Benchmark for ilmenite-type MnNiO3

Lattice constant a: calculated: DFT (PBEsol) 4.839 Å; DFT (PBE) 4.909 Å; r2SCAN meta-GGA 4.88 Å; HSE06 hybrid DFT 4.884 Å | lab: 4.905 Å (ilmenite, 298 K); 4.905 Å (ilmenite); 4.901 Å (ilmenite, 298 K)
Net moment: calculated: r²SCAN+rVV10 0.2 μB/atom; MGGAC 0.2 μB/atom; DFT (PBEsol) 0.2 μB/atom; r²SCANh 0.2 μB/atom; r2SCAN meta-GGA 0.2 μB/atom; optB88-vdW+U 0.2 μB/atom; ωB97X 0.2 μB/atom; r²SCAN+U+rVV10 0.2 μB/atom; PBEsol+SOC 0.2 μB/atom; PBE+rVV10L+U 0.2 μB/atom; DFT (PBE) 0.2 μB/atom; HSE06 hybrid DFT 0.2 μB/atom; PBEsol+U 0.2 μB/atom; DFT-LDA 0.195 μB/atom | lab: 0.088 μB (saturation moment per atom, 298 K, room temperature, not ground state); 0.152 μB (saturation moment per atom, 0 K); 0.14 μB (saturation moment per atom, ilmenite, approximate, per formula unit)
Curie temperature: calculated: r²SCAN+U fit to orders, Monte Carlo 242 K | lab: 437 K; 435 K